DFT results

When ScGe3As5 in P3m1 is calculated with r²SCAN+rVV10 (remark: the magnetic order is undecided), the net moment is 0.0 μB/atom. We ran r²SCAN+rVV10 on Pb2ZrO5 in I4/mmm and found that its volume is 15 Å³/atom. We ran HSEsol on Cs2AgRhCl6 in Fm-3m and found that its calculated least direct gap is 2.21 eV, its calculated band gap with spin-orbit coupling is 2.14 eV, its density is 4.49 g/cm³ and its energy above competing phases is 15 meV/atom. When Ti2RhCu2Ge2Si2 in P4/nmm (no spin) is calculated with DFT (r2SCAN), the density is 6.64 g/cm³, the cohesive energy is 4.82 eV/atom and the states at Fermi level is 0.358 per eV per atom. We ran r²SCAN+U on FeAlRh2O6 in P-6m2 and found that its gain of a spin spiral over the lowest collinear order is 19.6 meV per magnetic atom, its twist of the spin spiral is 754 ° per nm, its period of the spin spiral is 5 Å and its angle from collinear of the spiral's nearest spins that turn is 60 °. We ran DFT (r2SCAN) on Sr2TeO5 in Pnnm and found that its calculated least direct gap is 3.20 eV. We ran r²SCAN+U on Ni2Sn3O8 in R-3m and found that its energy of formation is -1.5 eV/atom. When La2FeSi4 in Amm2 is calculated with DFT (r2SCAN), the density is 5.01 g/cm³, the energy above competing phases is 114 meV/atom, the cohesive energy is 4.98 eV/atom and the states at Fermi level is 0.47 per eV per atom. We ran r²SCAN+rVV10 on a (01-11)-oriented surface of Zn11Sn3Ge4Sb2Te10 in P3m1 and found that its surface energy is 0.7 J/m2. When Au2AlP3S12 in P-42m is calculated with rev-vdW-DF2, the net moment is 0.0 μB/atom. We ran DFT (r2SCAN) on NiCu2 in Immm and found that its bulk modulus is 186 GPa. When gamma-GaSe in R3m is calculated with vdW-DF-cx, the volume is 24 Å³/atom. When GaSe (P63/mmc) is measured, the volume is 24.13 Å³/atom (diffraction). When MgSi3 in P21/c is calculated with DFT (r2SCAN), the density is 2.20 g/cm³, the energy above competing phases is 77 meV/atom and the cohesive energy is 3.93 eV/atom. We ran DFT (r2SCAN) on Ta2MoN5 in Immm and found that its energy of formation is -0.8 eV/atom. We ran r²SCAN+rVV10 on LaMg3InAs4 in P-42m and found that its density is 4.08 g/cm³, its energy above competing phases is 161 meV/atom and its cohesive energy is 3.49 eV/atom. We ran r²SCAN+rVV10 on Bi2GeS5 in C2/m and found that its density is 5.54 g/cm³ and its cohesive energy is 3.38 eV/atom. When ScAlO3 perovskite in Pnma is calculated with DFT (r2SCAN), the shear modulus is 64 GPa and the Young's modulus is 165 GPa. In the lab, ScAlO3 (Pnma) shows a shear modulus of 140 GPa (perovskite, isotropic aggregate). When ScMnFe in Cmcm is calculated with DFT (r2SCAN), the net moment is 0.5 μB/atom. When Mn2Ir in I4/mmm is calculated with DFT (r2SCAN), the density is 11.84 g/cm³, the energy above competing phases is 19 meV/atom, the cohesive energy is 4.92 eV/atom and the states at Fermi level is 0.33 per eV per atom. When Cu2SiO4 in R-3 is calculated with r²SCAN+U, the energy of formation is -1.7 eV/atom. We ran r²SCAN+rVV10 on Li3In3Sn5 in P-42m and found that its volume is 27 Å³/atom. When InMo3N5 in Pmm2 is calculated with DFT (r2SCAN), the net moment is 0.0 μB/atom. We ran DFT (r2SCAN) on SnGe7 in P-43m and found that its energy of formation is 0.0 eV/atom. We ran r²SCAN+rVV10 on Rb2(NH2)Cl in P21/m and found that its calculated least direct gap is 3.08 eV. We ran DFT (r2SCAN) on a (001)-oriented surface of LiCd2InTe4 in I-42m and found that its surface energy is 0.4 J/m2. When AgCrF7 in C2/m (element: Ag) is calculated with r²SCAN+U+V, the mean U by linear response in r2SCAN is 5.21 eV and the mean V to the ligands by linear response in r2SCAN is 1.01 eV. We ran BEEF-vdW against the same mixture relaxed again on W6B in Cmcm (compare: mixture) and found that its energy in BEEF-vdW above the mixture of its competing phases is 16 meV per atom. We ran DFT (r2SCAN) on the (130) surface of CsSrI3 in Cmcm and found that its surface energy is 0.1 J/m2. When InGeSb in C2/m is calculated with r²SCAN+rVV10, the density is 5.65 g/cm³, the energy above competing phases is 136 meV/atom, the cohesive energy is 3.17 eV/atom and the states at Fermi level is 0.07 per eV per atom. We ran r²SCAN+U on DyNiPtO4 in P4/mmm (remark: 4f moments left out) and found that its net moment is 0.1 μB/atom. When chalcopyrite MgSiAs2 is calculated with diffusion Monte Carlo on cohesion (with LDA's fixed nodes, against r²SCAN), the correction by diffusion Monte Carlo to the cohesive energy is -0.05 eV per atom. We ran DFT (r2SCAN) on Ba2La2NiAs4 in Pmmn and found that its energy of formation is -1.3 eV/atom.